DD-RSH-CAM+SOC predicts that Ca$_4$N$_2$ClI (R$\bar{3}$m, No. 166) (biaxial ε$_∥$ = +1.2%, (11$\bar{2}$0) plane) has a calculated minimum direct band gap of 3.644 eV.
HSE06 predicts that trigonal ScTlGeBr6 (#149) (at the lattice parameters of ScTlGeCl6) has a calculated minimum direct band gap of 3.320 eV.
HSE06 predicts that BaPb$_3$S$_4$ (Cmmm, No. 65) (uniaxial strain ∥ [010]: -1.6%) has a calculated minimum direct band gap of 1.287 eV.
r²SCAN predicts that Cu$_2$CdGeSe$_3$Te (Cm, No. 8) (uniaxial strain ∥ [010]: +1%) (remark: doubtful: the gap is so narrow that the bands may be crossed or inverted) has a calculated minimum direct band gap of 0.127 eV.
HSE06 predicts that Ra$_2$AsI (R$\bar{3}$m, No. 166) has a calculated minimum direct band gap of 1.960 eV.
HSE06 gives In$_2$Al$_2$PAs$_3$ (R3m, No. 160) ([1$\bar{1}$00], [11$\bar{2}$0] shear strain component = +1.12%) a calculated minimum direct band gap of 1.467 eV, a total energy per atom referenced to zero strain of 0.402 meV atom⁻¹ and a shear stress of 0.461 GPa.
LDA predicts that NaNbO$_3$ (P4mm, No. 99) has a calculated minimum direct band gap of 2.505 eV. Measurements on NaNbO3 (Pbcm) find a smallest direct gap of 4.45 eV (295 K, spectroscopic ellipsometry).
HSE06 gives wurtzite CdS (P6$_3$mc, No. 186) (uniaxial strain ∥ [0001]: -1%) a calculated minimum direct band gap of 2.251 eV. As measured, unstrained CdS (P63mc) has a band gap of 2.4 eV (295 K).
MN12-SX predicts that Li$_6$S$_2$Se (I4/mmm, No. 139) (biaxial ε$_∥$ = -0.75%, (001) plane) has a calculated minimum direct band gap of 4.219 eV.
r²SCAN gives SrPb$_2$SnTe$_4$ (P4/mmm, No. 123) a calculated minimum direct band gap of 1.057 eV.
LDA gives Sc$_2$OS$_2$ (Cmc2$_1$, No. 36) a calculated minimum direct band gap of 1.770 eV.
r2SCAN+D3(BJ) gives monoclinic Sb2SSeTe (#11) (+1% (010) biaxial strain) a calculated minimum direct band gap of 0.532 eV.
r2SCAN50 gives NaCaSb (F$\bar{4}$3m, No. 216) (using the NaCaAs cell parameters) a calculated minimum direct band gap of 4.538 eV.
DD-RSH-CAM gives MgInAlTe$_4$ (I$\bar{4}$, No. 82) a calculated minimum direct band gap of 2.625 eV.
BEEF-vdW predicts that CH5NO2 (Pc) has a calculated minimum direct band gap of 5.001 eV.
PBEsol gives Cu$_2$CdSnS$_2$Se$_2$ (Fmm2, No. 42) (using the Cu$_2$CdGeS$_2$Se$_2$ cell parameters) (remark: doubtful: the gap is so narrow that the bands may be crossed or inverted) a calculated minimum direct band gap of 0.118 eV.
DD-RSH-CAM gives Y2VPO8 (I-4m2) a calculated minimum direct band gap of 6.684 eV.
HSE06 gives CaBiS$_2$Br (C2/m, No. 12) a calculated minimum direct band gap of 2.916 eV.
HSE06 predicts that KBaBiI$_6$ (P312, No. 149) has a calculated minimum direct band gap of 3.783 eV.
B1WC predicts that Al8P5Sb3 (Pm) (+2.25% biaxial strain in the (010) plane) has a calculated minimum direct band gap of 1.241 eV.
HSE06+D3 predicts that Ca$_2$Al$_2$Se$_5$ (P$\bar{3}$m1, No. 164) (biaxial ε$_∥$ = +1%, (0001) plane) has a calculated minimum direct band gap of 1.629 eV, a total energy per atom referenced to zero strain of 1.579 meV atom⁻¹ and an average of the two in-plane principal stresses (tension taken as positive) of 0.968 GPa.
optB88-vdW predicts that ScGeNO$_2$ (Imma, No. 74) has a calculated minimum direct band gap of 1.088 eV.
HSE06+D3(BJ) gives TiSnS$_4$ (P3m1, No. 156) (biaxial ε$_∥$ = -3%, (0001) plane) a calculated minimum direct band gap of 1.263 eV.
M08-HX predicts that Mg$_2$PbSnTe$_4$ (P2/m, No. 10) has a calculated minimum direct band gap of 2.572 eV.